Simulation summary

DFT (PBEsol) predicts that the (100) surface of orthorhombic Hf₂CSi [No. 44] (film thickness 4.6 Å) has a work function φ of 4.08 eV.
DFT (PBE) predicts that the (101̄0) surface of rhombohedral ScAlN₂ [No. 166] (film thickness 5.2 Å) has a work function φ of 3.74 eV.
DFT (r2SCAN) gives the (110) surface of YPdGe [F-43m] (9.1 Å film) a work function φ of 3.20 eV.
DFT (PBE) predicts that the (010) surface of rhombohedral CdCrTe₂ [No. 160] (film thickness 8.9 Å) has a work function φ of 4.59 eV.
BLYP gives the (100) surface of orthorhombic titanium monosilicide [No. 65] (film thickness 10.9 Å) a work function φ of 3.18 eV.
DFT (PBE) predicts that a (001)-oriented film of titanium carbide (approximately 13 Å thick, with Hf on the outermost Ti sites) has a work function φ of 4.02 eV.
PBE+D3(BJ) gives a 2D slab of monoclinic Ta₂PdSe₆ [No. 12] (number of layers: 1) a work function φ of 5.06 eV.
DFT (PBE) gives the (100) surface of monoclinic TaWGe₂Si₂ [No. 12] (film thickness 16.4 Å) a work function φ of 4.26 eV.
DFT (PBE) gives the (001) surface of C49 HfSi2 [Cmcm] (9.1 Å film) a work function φ of 4.12 eV. In experiments on HfSi2 (Cmcm), the work function is 4.51 eV (298 K).
DFT-LDA predicts that a 2D slab of trigonal triniobium octachloride [No. 164] (N = 3 layers) has a work function φ of 4.85 eV.
DFT (PBEsol) gives the (112̄0) surface of nickeline (nickel arsenide) [No. 194] (film thickness 5.4 Å) a work function φ of 4.88 eV.
DFT (r2SCAN) predicts that a sheet of 2H-NbS2 [P63/mmc] (4 layers) has a work function φ of 6.24 eV.
DFT (r2SCAN) gives a 2D slab of WVS₄ a work function φ of 6.00 eV.
DFT (PBE) gives the (010) surface of orthorhombic Ta₃Nb [No. 65] (film thickness 7.1 Å) a work function φ of 4.74 eV.
DFT (PBEsol) predicts that the (001) surface of monoclinic RuNiGe₂ [No. 4] (film thickness 9.5 Å) has a work function φ of 4.57 eV.
rev-vdW-DF2 predicts that a sheet of CoC2N2S2 [C2/m] (2 layers) has a work function φ of 4.84 eV.
HSEsol predicts that a 2D slab of hexagonal graphite (carbon) (number of layers: 1) (remark: doubtful) has a work function φ of 4.35 eV. In the lab, C (P63/mmc) shows a work function of 4.8 eV (film, 7 layers, Kelvin probe force microscopy in ultra-high vacuum).
DFT (r2SCAN) gives the (010) surface of WMoGeSi3 [Amm2] (4.6 Å film) a work function φ of 4.40 eV.
DFT (PBE) gives the (101̄0) surface of hexagonal LaNiZn [No. 189] (film thickness 18.5 Å) a work function φ of 2.05 eV.
DFT (PBEsol) gives the (100) surface of monoclinic ScInN₂ [No. 12] (film thickness 4.8 Å) a work function φ of 3.33 eV.
DFT-LDA predicts that the (111) surface of silver (film thickness 7.2 Å) has a work function φ of 5.02 eV. In the lab, it shows a work function of 4.6 eV (fcc, (111) face, 300 K, UPS secondary electron cutoff).
DFT (PBE) gives the (110) surface of tetragonal Fe₂CoNi [No. 123] (film thickness 8.1 Å) a work function φ of 4.75 eV.
DFT (PBE) gives the (010) surface of orthorhombic IrCo₂Al [No. 71] (film thickness 8.2 Å) a work function φ of 4.76 eV.
RPBE predicts that the (112̄0) surface of hexagonal RhCo [No. 187] (film thickness 4.0 Å) has a work function φ of 4.26 eV.